evGW0@r2SCAN gives B-tantalum pentoxide [No. 15] (+1.5% [100] uniaxial strain) a calculated band gap of 4.77 eV. In the lab, unstrained Ta2O5 (orthorhombic) shows a band gap of 4.1 eV.
sX-LDA gives TiSSe4O12 [P-1] a calculated band gap of 2.67 eV.
r²SCAN gives Cu4Al [No. 198] ((001)-plane biaxial strain: +3%) a calculated band gap of 0.00 eV.
HSE predicts that bismuth titanate [No. 139] (under an applied pressure of 7.5 GPa) has a calculated band gap of 3.32 eV. As measured, Bi4Ti3O12 (phase not stated) at ambient pressure has a band gap of 2.9 eV (photocatalyst sample).
LDA+U gives MgZn3S4 [P3m1] a calculated band gap of 2.34 eV. Measurements on Zn0.75Mg0.25S (alloy, P63mc) find a band gap of 3.95 eV (film, 300 K, optical transmission).
GGA-PBEsol gives Y6Ag4AlGa [No. 12] ((010) biaxial strain, ε∥ = +2.4%, ε⊥ = 0) a calculated band gap of 0.00 eV.
HSE12+SOC gives Au2Cu3NiIn2 [No. 38] a calculated band gap of 0.00 eV.
r2SCAN+D4 predicts that As4Te3 [R-3m] (on the lattice of As4Se3) has a calculated band gap of 0.00 eV.
SCAN0 predicts that LaO2 [No. 12] has a calculated band gap of 6.43 eV.
HSE predicts that Y6FeO12 [No. 148] has a calculated band gap of 0.00 eV.
HSE predicts that YTaBi2O8 [Cmmm] has a calculated band gap of 0.00 eV.
GGA-PBEsol gives Na2MgHgF6 [No. 146] (ordered R3 structure with 77% unlike-atom pairs) a calculated band gap of 2.74 eV.
r²SCAN gives SnGeSeTe [Pmmm] (at 4 GPa) a calculated band gap of 0.00 eV.
HSE predicts that La2YScO6 [No. 14] ((001)-plane biaxial strain: -0.8%) has a calculated band gap of 6.18 eV.
PBEsol0 gives CdMoF6 [No. 148] ((0001)-plane biaxial strain: -1.6%) a calculated band gap of 2.94 eV.
TASK gives Al2NP [No. 51] (remark: doubtful: the cells may differ in a second way, such as a distortion that only some of them made, so their differences needn't come from the stated change) a calculated band gap of 1.24 eV.
evGW0@PBEsol gives sodium pyrosilicate [No. 13] ((001)-plane biaxial strain: +2%) a calculated band gap of 6.35 eV.
DSH predicts that CH3N3O2Se [No. 2] (under an applied pressure of 2 GPa) has a calculated band gap of 6.88 eV.
HSE03 predicts that cubic calcium fluoride has a calculated band gap of 9.07 eV. Experimentally, it has a band gap of 12.0 eV (298 K).
HSE predicts that Ba2AgMg4Al3 [No. 115] has a calculated band gap of 0.00 eV.
GGA-PBEsol gives CoNi3PbGe [No. 156] a calculated band gap of 0.00 eV.
HSE predicts that CoCl3 [C2/m] has a calculated band gap of 3.09 eV.
r2SCAN+D3(BJ) predicts that NbMo3S8 [Imm2] has a calculated band gap of 0.00 eV.
PBE0 predicts that V2CoIrSi2 [No. 115] (fixed Nb2CoIrSi2 cell) has a calculated band gap of 1.98 eV.
DD-r2SCANH gives CdZrSi2O7 [No. 5] a calculated band gap of 6.81 eV.
GGA-PBEsol gives Sc2AuSi3 [P-6m2] a calculated band gap of 0.00 eV.
TPSSh predicts that MgGa2Se4 [P-42m] has a calculated band gap of 2.05 eV. In experiments on MgGa2Se4 (defect chalcopyrite-like, tetragonal, I-4), the band gap is 2.96 eV (powder, 300 K, UV-Vis-NIR diffuse reflectance).
GGA-PBEsol gives AgAu3In4O8 [No. 166] a calculated band gap of 0.15 eV.
HSE gives Ir7RhNi2 [No. 156] (-3% [0001] uniaxial strain) a calculated band gap of 0.00 eV.
HSE gives SrCu2Se4 [I41/a] (+2.4% biaxial strain in the (001) plane) a calculated band gap of 0.00 eV.
HISS gives C4H5BrClN3 [No. 2] (under an applied pressure of 0.5 GPa) a calculated band gap of 3.75 eV.
HSE predicts that Pb5Se4Te [No. 87] has a calculated band gap of 0.83 eV.